Simulation summary

SrGa2 (space group P6/mmm), on the lattice of CaGa2 by r²SCAN (remark: doubtful: it relaxed to a cell whose proportions differ from the given one's by over 8%) → electronic density of states near the Fermi level (within about 0.2 eV) 0.492 states/eV per atom, Fermi-surface average of v_F 4.798 10⁵ m/s
ZrTiSe2S2 (space group P3m1) by PBE+D3(BJ) → a 3.556 Å, unit cell dimension c 23.13 Å, ρ_calc 4.734 g/cm^3, mean nearest-neighbour (NN) spacing 2.552 Å, minimum first-shell distance around Zr 2.540 Å, maximum distance from Zr to its first-shell neighbors 2.657 Å
CdTe (space group P63/mmc) by revTPSS (remark: doubtful) → electronic density of states near the Fermi level (within about 0.2 eV) 0.181 states/eV per atom
C15 ScAl2 (space group Fd-3m), at 3 GPa by r²SCAN → volume 17.5 Å3/atom
MgB2Br8 (space group P-3m1) by r²SCAN (remark: doubtful: it includes the strain energy of another functional's geometry) → E_form -0.79 eV/atom
8H-SiC by PET-OMat-S (machine-learned potential) → E_form -0.26 eV/atom; vs experiment: SiC (phase not stated): formation enthalpy = -65.3 kJ/mol (298 K)
LiAgP2S6 (space group C2), -1% biaxial strain in the (010) plane by GGA-PBE → electron band mass 1.55 mₑ
cooperite (PtS), +1% biaxial strain in the (001) plane by GFN1-xTB (tight binding) (remark: doubtful: it relaxed to a cell whose proportions differ from the given one's by over 8%) → softest optical mode frequency at q = 0 (negative if unstable) 76.45 cm-1
Y2O3 (space group R-3c) by GLLB-SC → calculated direct gap E_g,dir 8.264 eV; vs experiment: Y2O3 (Ia-3): band gap = 5.6 eV (approximate)
InGa3Te4 (space group P3m1) by r2SCAN+D3(BJ) (remark: doubtful: it includes the strain energy of another functional's geometry) → E_form -0.41 eV/atom
LuBiTi2O6 (space group P4/mmm) by MACE-MPA-0 (machine-learned potential) → E_form -2.64 eV/atom
In2TeS (space group P21/m) by GGA-PBEsol (remark: doubtful: the gap is so narrow that the bands may be inverted) → electron band mass 0.25 mₑ
Ga4SeS3 (space group P3m1) by PBE0@PBE → calculated electronic band gap 2.79 eV
SnSi4C3Ge2 (space group R3m), at 8 GPa by LDA → a 3.374 Å, unit cell dimension c 43.09 Å, ρ_calc 4.835 g/cm^3, mean nearest-neighbour (NN) spacing 1.988 Å, minimum first-shell distance around Si 1.836 Å, maximum distance from Si to its first-shell neighbors 2.273 Å
Cs5Ag3 (space group P3m1) by GGA-PBE → electronic density of states near the Fermi level (within about 0.2 eV) 0.692 states/eV per atom
AgGaSeTe (space group P4mm) by r²SCAN → calculated electronic band gap 0.00 eV
KCu2NiF7 (space group C2/c) by r²SCAN → highest spin magnetic moment among all atomic sites 1.780 μB
ZnGe2HfO5 (space group P3m1) by r2SCAN+rVV10 → volume 14.8 Å3/atom
W2ReO9 (space group Cmmm) by GGA-PBE (remark: doubtful: it includes the strain energy of another functional's geometry) → E_form -2.08 eV/atom
HfW2Si6 (space group C2/m) by LDA → electronic density of states near the Fermi level (within about 0.2 eV) 0.223 states/eV per atom
ScHfCu2 (space group P4/mmm), +1% uniaxial strain along [100] by r²SCAN → softest optical mode frequency at q = 0 (negative if unstable) 105.7 cm-1
ZnTe (space group F-43m) by LDA → Hill-averaged shear modulus G_H 26.21 GPa, VRH-averaged elastic modulus E 67.93 GPa, elastic constant C11 78.02 GPa, elastic constant C12 44.17 GPa, elastic constant C44 35.14 GPa; vs experiment: shear modulus = 23.4 GPa, Young's modulus = 61.3 GPa (bulk sample, nanoindentation), C11 = 71.3 GPa (300 K), C12 = 40.78 GPa (cubic, single crystal, 298 K), C44 = 30.8 GPa (cubic)
TiNbCo4Al2 (space group Pmm2) by GGA-PBEsol → volume 12.5 Å3/atom
VSnTe4 (space group P2/m) by PBE+D3(BJ) → ρ_calc 6.832 g/cm^3, mean nearest-neighbour (NN) spacing 2.734 Å, a 6.023 Å, b-axis lattice constant 3.743 Å, unit cell dimension c 7.360 Å, conventional unit-cell parameter β 95.05 degrees